a (001)-oriented η-AuSn4 surface (Ccce) (6.7 Å film) was studied in DFT-PBE, where its mean NN distance equals 2.736 angstrom, its height difference between the highest and lowest nuclei in the film equals 4.904 angstrom and its separation of the closest pair of atoms equals 2.721 angstrom.
AlIn2GaO6 (R3) was studied in LAK, where its m_e* equals 0.27 mₑ.
Within MEAM (force field), a (010)-oriented Fe3Co2Ni surface (Cmmm) (17.5 Å film) is found to have a surface energy σ of 2.27 J/m^2.
Within DFT-PBEsol, lithium thiogallate (LiGaS2) (Pmn21) is found to have an a-axis lattice constant of 3.803 angstrom, a lattice parameter b of 7.950 angstrom, a lattice parameter c of 5.362 angstrom, a mass per unit volume of 2.884 g/cm^3, a mean NN distance of 2.261 angstrom and a separation of the closest pair of atoms of 2.180 angstrom. When LiGaS2 (Pna21) is measured, the density is 2.94 g/cm³ (calculated X-ray density).
The (110) surface of Ni3Ga2Sb2 (C2/m) (7.3 Å film) was studied in DFT (LDA), where its DOS near E_F (about ±0.2 eV) equals 0.510 states/eV per atom.
cadmium oxide (CdO) (F-43m) was studied in hybrid DFT (HSE06), where its computed band gap equals 0.99 eV. As measured, CdO (Fm-3m) has an optical gap of 2.5 eV (direct).
Within r²SCAN+D3(BJ), Bi3SbSe3Te3 (Cm) is found to have an avg. distance from Sb to its 6 NNs of 3.004 angstrom and an avg. distance from Bi to its 6 NNs of 3.057 angstrom.
Within DFT-PBEsol, Hf3VO8 (C2/m) is found to have a mass per unit volume of 8.437 g/cm^3, a mean NN distance of 1.989 angstrom, an a-axis lattice constant of 9.439 angstrom, a lattice parameter b of 6.268 angstrom, a lattice parameter c of 4.753 angstrom and a β (conventional cell) of 90.20 °.
SrYTiB2O7 (R3) was studied in DFT-PBE, where its net spin moment equals 0.08 μB/atom.
Within hybrid DFT (HSE06), substitutional S on the Se site (S_{Se}) (site 3 of 3) in a sheet of arsenic triselenide (As2Se3) (1 in 18) is found to have an ionization potential (IP) of 5.64 eV.
Within DFT-PBEsol, ordered Mg0.25Zn0.75GeTe3 (Pm) is found to have a formation energy of -0.10 eV atom⁻¹.
A sheet of C was studied in DFT (r2SCAN) (remark: doubtful: the k-mesh, or the interpolation on it, may be too coarse), where its average in-plane Young's modulus Y_2D equals 60.41 N/m.
WReS4 (Cm) was studied in PBE+D3(BJ), where its a-axis lattice constant equals 12.20 angstrom, its lattice parameter b equals 3.128 angstrom, its lattice parameter c equals 5.451 angstrom, its mass per unit volume equals 8.048 g/cm^3, its mean NN distance equals 2.390 angstrom and its β (conventional cell) equals 98.75 °.
A neutral Si vacancy in CoNi3Si8 (Pm-3m) (24-atom cell, from the pure elements) was studied in DFT-PBE, where its E_f equals 1.41 eV.
Within DFT-PBEsol, a neutral Sn vacancy (V_{Sn}) in Si3Ge2Sn (P3m1) (24-atom cell, from the pure elements) is found to have an E_f of 1.63 eV.
ordered BiSbSe0.5Te2.5 (R3m) was studied in PET-OMAD-S+D3(BJ) (machine-learned potential), where its modulus of rigidity (Hill average) equals 19.98 GPa, its Young's modulus (Voigt–Reuss–Hill average) equals 52.30 GPa, its c11 equals 70.58 GPa, its c12 equals 24.42 GPa, its c13 equals 39.34 GPa and its c33 equals 63.50 GPa.
Within WC, a (10-10)-oriented WVN2 surface (P-3m1) (9.7 Å film) is found to have a DOS near E_F (about ±0.2 eV) of 0.489 states/eV per atom.
Within DFT (LDA), Sr2CaF6 (P-3m1) is found to have a hole effective mass m_h* harmonically averaged over directions of 2.975 mₑ, a modulus of rigidity (Hill average) of 39.14 GPa, a Young's modulus (Voigt–Reuss–Hill average) of 102.7 GPa, a c11 of 139.2 GPa and a c12 of 65.75 GPa.
a (001)-oriented Na3HF2 surface (C2/m) (19.0 Å film) was studied in DFT-PBE, where its electron affinity (EA) equals 0.75 eV.
a (110)-oriented cubic gallium phosphide surface (3.9 Å film) was studied in HSE06@PBE, where its ionization potential (IP) equals 6.07 eV. In the lab, the (110) surface of GaP (F-43m) shows an ionisation energy of 5.95 eV ((110) face).
Within PBE+D3(BJ), a (110)-oriented CsKS surface (F-43m) (10.9 Å film) is found to have an ionization potential (IP) of 3.15 eV.
A neutral N interstitial (N_{i}) in rock salt hafnium carbide (32-atom cell, from the pure elements) was studied in DFT-PBE, where its E_f equals 3.35 eV.
The (010) surface of Co3NiCu (Imm2) (7.1 Å film) was studied in PET-OMat-S (machine-learned potential), where its surface energy σ equals 2.32 J/m^2.
Si substituting for As (site 5 of 5) in Ba7Ga4As9 (Pmmn) (1 in 18) was studied in PET-OMAD-S (machine-learned potential), where its substitutional energy equals 1.76 eV.